## Sr$_2$Pd$_5$Ge$_4$ [Cmce, #64]
DFT-r2SCAN results
volume: 20.0 Å³ per atom

## Zr2CoCuSn2 [P3m1]
DFT-r2SCAN results
volume: 18.7 Å³ per atom

## Na$_2$CS$_3$ (disodium trithiocarbonate) [C2/c, #15]
DFT-r2SCAN results
volume: 21.5 Å³ per atom

## RbCuCoSe$_3$ [P2$_1$/m, #11]
DFT-r2SCAN results
volume: 22.8 Å³ per atom

## KCdInCl$_4$ [P2$_1$/m, #11]
r²SCAN+rVV10 results
volume: 29.6 Å³ per atom

## Zr5VFe4 [P4/mmm]
DFT-r2SCAN results
volume: 16.9 Å³ per atom

## Tl$_3$Zn$_2$Cl$_2$F$_5$ [I4/mmm, #139]
r²SCAN+rVV10 results
volume: 17.6 Å³ per atom

## Sn$_5$BiSb$_4$ [I4/mmm, #139]
r²SCAN+rVV10 results
volume: 28.9 Å³ per atom

## C$_{36}$H$_{36}$N$_2$O$_3$Zn [C2, #5]
r²SCAN+rVV10 results
volume: 9.4 Å³ per atom

## BaCoNiP$_2$ [I$\bar{4}$m2, #119]
DFT-r2SCAN results
volume: 18.1 Å³ per atom

## TlCmTe$_2$ [R$\bar{3}$m, #166]
r²SCAN+rVV10 results
volume: 35.2 Å³ per atom

## kieserite-type MnSeO$_4$·H$_2$O
r²SCAN+U results
volume: 11.6 Å³ per atom

## Sr$_2$CePtO$_6$ [C2/m, #12]
DFT-r2SCAN results
volume: 14.2 Å³ per atom

## Li$_2$V$_2$F$_7$ [P$\bar{1}$, #2]
r²SCAN+U results
volume: 12.5 Å³ per atom

## Sc2AlGe [P21/m]
DFT-r2SCAN results
volume: 20.0 Å³ per atom

## Sr$_3$Mg$_2$Au$_3$Sn [Amm2, #38]
DFT-r2SCAN results
volume: 26.4 Å³ per atom

## Mn$_2$Pd$_5$Au [Pbam, #55]
DFT-r2SCAN results
volume: 15.2 Å³ per atom

## GePSe [Pnna]
r²SCAN+rVV10 results
volume: 24.4 Å³ per atom

## La$_5$Co$_2$Cu$_5$ [C2/m, #12]
DFT-r2SCAN results
volume: 22.4 Å³ per atom

## BaRh$_2$B$_2$ [I4/mmm, #139]
DFT-r2SCAN results
volume: 17.5 Å³ per atom
measured: volume = 17.24 Å³/atom (diffraction)

## LaYS$_2$ [R3m, #160]
DFT-r2SCAN results
volume: 23.7 Å³ per atom

## Zr$_4$Co$_3$Al$_{16}$ [P4/mmm, #123]
DFT-r2SCAN results
volume: 16.1 Å³ per atom

## Fe$_5$Ni$_2$Ir [I4/mmm, #139]
DFT-r2SCAN results
volume: 12.2 Å³ per atom

## Co$_2$FeV$_3$(PO$_4$)$_6$ [P1, #1]
r²SCAN+U results
volume: 11.9 Å³ per atom

## RaPb$_3$Br$_8$ [Pm$\bar{3}$m, #221]
r²SCAN+rVV10 results
volume: 34.5 Å³ per atom

## ScHf$_2$Zr [R3m, #160]
DFT-r2SCAN results
volume: 23.1 Å³ per atom

## KCuScCl6 [C2]
r²SCAN+rVV10 results
volume: 26.4 Å³ per atom

## Ag$_8$In$_2$Sn [C2/m, #12]
DFT-r2SCAN results
volume: 18.7 Å³ per atom

## Rb2CeUTe4 [P2/m]
r²SCAN+rVV10 results
volume: 39.4 Å³ per atom

## VFePt$_2$ [P4/mmm, #123]
DFT-r2SCAN results
volume: 14.1 Å³ per atom

## MgPd$_2$Bi [Fm$\bar{3}$m, #225]
DFT-r2SCAN results
volume: 18.3 Å³ per atom

## tetragonal Heusler Rh$_2$FeSb
DFT-r2SCAN results
volume: 14.9 Å³ per atom